First-principles data

Compound & Symmetry & Case & Functional & Remark & Result & observed \\
\hline
Sc$_5$InN$_4$ & R-3m & - & r2SCAN meta-GGA & - & elastic shear modulus 111 GPa; Young modulus 269 GPa & - \\
HgTe (mercury telluride) & F-43m & - & GGA-PBEsol & - & formation energy -0.1 eV/atom & formation enthalpy = -33.9 kJ/mol (298 K) \\
TbTiPH & P4/nmm & - & r2SCAN meta-GGA & - & formation energy -1.2 eV/atom & - \\
ZrSn$_2$(0001) & P6$_2$22 & - & r2SCAN meta-GGA & - & work function φ 3.9 eV & - \\
sodalite-type Sr$_4$Al$_6$O$_{12}$Se & - & - & HSE06 hybrid DFT & - & low-frequency dielectric constant 9 & - \\
α-cobalt metavanadate & C2/m & - & r2SCAN+U & - & formation energy -2.1 eV/atom & - \\
BiO2 & C2/c & - & r2SCAN, without spin-orbit coupling, over all directions & - & CBM effective mass 0.80 m₀ & - \\
CdTe (cadmium telluride) & - & (110) slab, against: water & band alignment in G0W0 (on r2SCAN's bands) & - & IP (G0W0) 6.30 eV; EA (G0W0) 4.57 eV; G₀W₀ band-edge margin for HER at pH 7 -0.54 eV; G0W0 driving force for oxygen evolution at pH 7 1.05 eV; min(HER margin, OER margin) at pH = 7 (G0W0, lowest-energy facet) -0.54 eV & ionisation energy = 5.78 eV ((110) face); CdTe (F-43m): electron affinity = 4.5 eV (300 K) \\
AgMn6As7O24 & P21/m & - & r2SCAN+U & - & magnetic moment 0.0 μB/atom & - \\
Bi2OSe2 & P4/nmm & - & r2SCAN+rVV10 & - & density 8.24 g/cm³; energy above the lowest-energy combination of other phases 32 meV atom⁻¹; cohesive energy 3.41 eV/atom & - \\
K$_2$Hg$_3$Ge$_2$Se$_8$ & Aea2 & - & DD-r2SCANH with spin-orbit coupling & - & minimum direct energy gap less the fundamental gap with the dielectric-dependent hybrid DD-r²SCANH 0.47 eV & - \\
scheelite-type KTcO4 & I41/a & (001) surface & HSE06, as a correction to r2SCAN+rVV10 & about 1.1 eV less on a face of like energy & ionization energy I from DFT-HSE06 8.70 eV; electron affinity (EA) from the HSE06 hybrid functional 3.97 eV & - \\
Bi2WO6 & Aea2 & - & the study of doping limits (r2SCAN, against HSE06's band edges) & - & E$_{pin}$(p-type) − E$_{VBM}$ 1.32 eV & - \\
Zr$_8$SnGe$_7$O$_{32}$ & I-4 & - & HSE06 hybrid DFT & - & calculated VBM–CBM gap 5.8 eV & - \\
BeZnGe$_2$As$_4$ & I-42m & - & r2SCAN+rVV10 & - & magnetic moment 0.0 μB/atom & - \\
SrPd$_3$P$_{16}$F$_{48}$ & F-43m & - & r2SCAN+rVV10 & - & volume per atom 18 A^3/atom & - \\
bixbyite indium oxide & - & - & r2SCAN meta-GGA & - & bulk modulus 169 GPa & bulk modulus = 194.24 GPa (cubic) \\
Tm6WO12 & R-3 & - & HSE06 hybrid DFT & 4f levels left out & calculated direct band gap 4.51 eV & - \\
Ti$_3$Se$_4$ & P6$_3$/m & - & r2SCAN meta-GGA & - & formation energy -1.4 eV/atom & - \\
Nb$_3$Ga$_2$(211) & P4/mbm & - & r2SCAN meta-GGA & on (211), C next to Ga and Nb, H to Nb & r2SCAN dissociative adsorption energy of CH$_4$ (adjacent fragments) -0.40 eV & - \\
Bi$_2$GeO$_5$ & Cmc2$_1$ & - & HSE06 hybrid DFT & - & calculated VBM–CBM gap 3.7 eV & Bi2GeO5 (orthorhombic, Cmc21): optical gap = 3.35 eV (powder, nanostructure, from absorption edge near 370 nm, nanosheet microflowers, UV-vis diffuse reflectance) \\
Zn$_2$Ti$_3$O$_8$ & P6$_3$mc & Cu atom occupying a Ti lattice site & the study of a defect (r2SCAN, against HSE06's band edges) & - & mid-gap defect formation energy in the most favourable chemical-potential limit 1.24 eV & - \\
HfTi$_3$(0001) & P6$_3$/mmc & - & GGA-PBEsol & - & work function φ 4.4 eV & - \\
Sr$_3$LaCr$_2$Mo$_2$O$_{12}$ & Pm & - & r2SCAN meta-GGA & - & density 6.14 g/cm³; energy above the lowest-energy combination of other phases 19 meV atom⁻¹; cohesive energy 5.91 eV/atom; density of states at the Fermi level 0.26 per eV per atom & - \\